NbPb₂O₄ [No. 139] was studied in MACE-MPA-0 (machine-learned potential), where its enthalpy of formation equals -1.8 eV per atom.

Within HSE, orthorhombic perovskite cadmium metatitanate [No. 62] (under uniaxial strain of -1.6% in the [001] direction) is found to have a theoretical Eg of 3.7 eV. As measured, unstrained CdTiO3 (Pnma) has a band gap of 2.8 eV (powder, diffuse reflectance).

Cd₃SnSe₄ [No. 139] (biaxially strained by -2% in the (001) plane) was studied in SOGGA11, where its volume equals 23 A^3/atom.

Within r²SCAN, Ga₃BN₂P₂ [No. 156] (at 6 GPa) is found to have a volume of 14 A^3/atom.

Sn₂LaKO₆ [No. 123] (+2.4% strain along the [100] axis, no transverse cell relaxation) was studied in vdW-DF-cx, where its ΔE vs. the undeformed cell equals 6.691 meV atom⁻¹ and its σ (uniaxial, tension positive) equals 6.248 GPa.

Fe3Pt4Al [Pmmm] was studied in GGA-PBEsol, where its enthalpy of formation equals -0.4 eV per atom.

Within mBEEF, Ni₅Fe₃ [No. 166] (biaxially strained by +1.6% in the (0001) plane) is found to have a net spin moment of 1.5 μ_B/atom.

Al₄Ga₃P₆As [No. 160] was studied in MACE-MPA-0 (machine-learned potential), where its enthalpy of formation equals -0.5 eV per atom.